At the HSE06 level, tetragonal LiCa₂SbO in P4/mmm shows an average volume per atom of 20 Å3/atom.

At the sX-LDA level, RbBeP in P63/mmc shows a calculated smallest valence-to-conduction band gap at the same k-point of 1.115 eV.

At the rVV10 level, trigonal zirconium vanadium bromide (ZrVBr₆) in P3̄1m shows a CBM effective mass of 0.75 m0.

According to PBEsol, monoclinic lithium scandium tantalum oxide (LiSc₂TaO₆) in P2₁/c has a ΔEf of -3.1 eV per atom.

At the PBEsol level, tetragonal intermetallic MnFe₂Al₃ in P4/mmm shows an average volume per atom of 12 Å3/atom.

At the PBEsol level, tetragonal zinc molybdenum nitride (Zn₃MoN₄) in I4̄2m shows an average volume per atom of 12 Å3/atom. Measurements on Zn3MoN4 (Pmn21) find a volume of 12.33 Å³/atom (295 K, diffraction).

At the r2SCAN level, monoclinic Nb₂V₂CN₃ in P2/m shows a mass per unit volume of 7.253 g/cm^3, an avg. NN distance rNN of 2.117 Å, a length of lattice vector a of 5.033 Å, a unit-cell edge length b of 2.916 Å, a c-axis lattice parameter of 5.332 Å and a β (conventional cell) of 90.82 deg.

At the HSE06 level, MgCdZn2Se2S2 in C2 (-0.75% biaxial strain in the (001) plane) shows a length of lattice vector a of 12.78 Å, a unit-cell edge length b of 5.666 Å, a c-axis lattice parameter of 5.761 Å, a mass per unit volume of 4.343 g/cm^3, an avg. NN distance rNN of 2.424 Å and a minimum first-shell distance around Se of 2.478 Å.

At the r2SCAN level, scheelite-type lutetium vanadate ((110) in-plane biaxial strain of -0.5%) shows a calculated smallest valence-to-conduction band gap at the same k-point of 2.915 eV. In experiments on unstrained LuVO4 (I41/amd), the band gap is 3.8 eV (single crystal).

At the PET-OMAD-S (machine-learned potential) level, CdZnPb2As4 in I-4 shows an incompressibility of 48 GPa.

According to PBEsol, cubic intermetallic HfNiCuIn in F4̄3m ((001) in-plane biaxial strain of -2%) (remark: without LO-TO splitting) has an ω_max(Γ) of 191 1/cm.

According to PET-OMat-S (machine-learned potential), monoclinic Li₂ZnSnSTe₃ in Cm (remark: without LO-TO splitting) has an ω_max(Γ) of 369 1/cm.

According to LDA, tetragonal intermetallic MgNiGa in I4mm has a mean density of states in a window of roughly ±0.2 eV centred on EF of 0.362 states/eV per atom and a mean carrier speed at the Fermi energy of 6.127 10⁵ m/s.

At the MS0 level, rhombohedral ordered Mg₀.₆Zn₀.₄Se in R3̄m shows a ΔEf of -0.9 eV per atom.

At the PBEsol level, tetragonal barium gold aluminum oxide (Ba₂AuAlO₄) in P4/mmm shows an elastic tensor component C33 of 189.3 GPa, an elastic tensor component C44 of 27.88 GPa, a median energy of optical excitations of 7.068 eV, a Poisson's ratio (Hill) of 0.319, a longitudinal sound velocity vl (polycrystalline) of 4.680 km s⁻¹ and a transverse sound velocity vt of the polycrystalline aggregate of 2.414 km s⁻¹.

According to HSE06, monoclinic Zn₇Se₄S₂Te in Cm (shear strain of +1.8% between the [001] and [010] directions) has an avg. NN distance rNN of 2.414 Å, a minimum first-shell distance around Zn of 2.346 Å and a d_max from Zn to its first coordination shell of 2.636 Å.